Simulation summary

compound	symmetry	method	result	measured
rhombohedral VTaF6	No. 166	r2SCAN+U	mean Bader basin volume (Ta) 11.4 Å³; mean Bader basin volume (V) 10.4 Å³; mean Bader basin volume (F) 15.9 Å³	-
orthorhombic CmCr2B6	No. 71	r²SCAN	formation energy with spin-orbit coupling -0.524 eV/atom; states at Fermi level with spin-orbit coupling 0.34 per eV per atom	-
trigonal SnBiSbO6	No. 163	r2SCAN + spin-orbit coupling	r2SCAN gap with the coupling 2.39 eV	SnBiSbO6 (cubic pyrochlore, Fd-3m): band gap 2.83 eV (powder, UV-vis diffuse reflectance)
tetragonal Al4CuSc5	No. 123	r²SCAN	reflectance (450 nm) 50 %; reflectance (550 nm) 54 %; reflectance (633 nm) 55 %; reflectance (650 nm) 56 %	-
SrZn(CN2)2	Cmcm	r²SCAN	electron density of states mass 1.4 m_e; effective density of conduction states at 300 K 4.2e+19 per cm³; distance to the next conduction band 0.06 eV; hole mass 1.7 m_e; hole density of states mass 2.4 m_e; effective density of valence states at 300 K 9.4e+19 per cm³	-
orthorhombic Ni2Sc5Y	No. 63	r²SCAN	field gradient Vzz (Y) -1.80 ×10²¹ V/m²; field gradient's asymmetry (Y) 0.93; field gradient Vzz (Ni) -6.83 ×10²¹ V/m²; field gradient's asymmetry (Ni) 0.95; quadrupole coupling size (Ni) 26.7 MHz; highest NQR line (Ni) 15.3 MHz	-
monoclinic C6H20N2O8P2	No. 14	r2SCAN+rVV10 shifted to the HSE06 gap	refractive index at long wavelengths 1.57; electronic permittivity 2.45; refractive index at 589 nm 1.58; birefringence at long wavelengths 0.009; birefringence at 589 nm 0.010; Abbe number 83	-
monoclinic Sc6NS2	No. 14	HSE06	calculated band gap 0.00 eV	-
tetragonal Al2AuIr2CoTi2	No. 115	r²SCAN	net moment 0.24 μB/atom	-
monoclinic PbN2H6F2	No. 12	r2SCAN+rVV10	energy above hull 32 meV/atom; cohesive energy 3.53 eV/atom; density 3.88 g/cm³; formation energy with spin-orbit coupling -0.908 eV/atom	-
monoclinic Ag6BaTe4	No. 8	r2SCAN+rVV10 shifted to the HSE06 gap	refractive index at long wavelengths 3.31; electronic permittivity 10.9; refractive index at 589 nm 3.93; birefringence at long wavelengths 0.142; birefringence at 589 nm 0.559; onset of direct absorption at 1 per μm 0.75 eV	-
trigonal Zn4CdS5	No. 156	r²SCAN	hole mass (in the ab plane) 0.93 m_e	-
monoclinic MgCl2·12H2O	No. 14	r2SCAN+rVV10 shifted to the HSE06 gap	refractive index at long wavelengths 1.42; electronic permittivity 2.03; refractive index at 589 nm 1.43; birefringence at long wavelengths 0.006; birefringence at 589 nm 0.006; Abbe number 67	-
Y3AsTe3	P63/m	r2SCAN+rVV10	nearest neighbours (Y–As) 2.99 Å; nearest neighbours (Y–Te) 3.02 Å	-
sarcopside Fe3(PO4)2	P21/c	HSE06	calculated least direct gap 3.93 eV	-
orthorhombic GaNiLa2Si2	No. 44	r²SCAN	interband ε2 (0.5 eV) 35; interband ε2 (0.75 eV) 35; interband ε2 (1 eV) 27; interband ε2 (1.25 eV) 19; interband ε2 (1.5 eV) 15; interband ε2 (2 eV) 17	-
orthorhombic Al4Co2HfSc	No. 38	r²SCAN	nearest neighbours (Co–Al) 2.41 Å; nearest neighbours (Hf–Co) 2.58 Å; nearest neighbours (Sc–Co) 2.58 Å	-
MgPd4	I4/m	r²SCAN	volume 15.1 Å³/atom	-
hexagonal Cd3Au2Y3	No. 189	r²SCAN	energy of formation -0.64 eV/atom	-
tetragonal AgCo2Y3	No. 123	r²SCAN	states at the Fermi level per eV per atom of its element (Y 4d) 0.51; states at the Fermi level per eV per atom of its element (Co 3d) 0.20; states at the Fermi level per eV per atom of its element (Ag 4d) 0.047	-
rhombohedral YNa2CsCl6	No. 146	HSE06	calculated band gap 6.57 eV	-
monoclinic CaZn2O10P2	No. 15	r²SCAN	elastic constant (C44) 26.8 GPa; elastic constant (C55) 20.5 GPa; elastic constant (C66) 9.5 GPa; elastic constant (C15) 5.7 GPa; elastic constant (C25) 0.0 GPa; elastic constant (C35) 11.3 GPa	-
tetragonal AlCu2GeTe4	No. 121	r2SCAN+rVV10	bulk modulus 53 GPa	-
monoclinic PdLi4SbO6	No. 5	r²SCAN	sizes of spin moments (with spin-orbit coupling, Pd) 0.55 μB	-